crystal & symmetry & case & method & remark & result & experiment \\
\hline
CdAlSbS & R3m, rhombohedral & - & G0W0@r2SCAN, before the exciton & - & theoretical band gap by G0W0, before the exciton 1.31 eV & - \\
MgHg2Cd2Te5 & I-4m2 & - & DFT (r2SCAN) & - & density 6.11 g/cm³; energy above competing phases 4 meV/atom; cohesive energy 2.13 eV/atom & - \\
kesterite Cu$_2$ZnSiTe$_4$ & - & temperature: 300, grain: 50 & DFT (r2SCAN) & - & lattice thermal conductivity along c at 300 K by the Boltzmann equation in r2SCAN 7.72 W/(m K); share of the lattice thermal conductivity in r2SCAN at 300 K that is left in grains of 50 nm 35.5 % & - \\
TbTaO4 & C2/c & - & hybrid DFT (HSE06) & 4f levels left out & theoretical least direct gap 5.90 eV & band gap 4.0 eV (optical transmittance) \\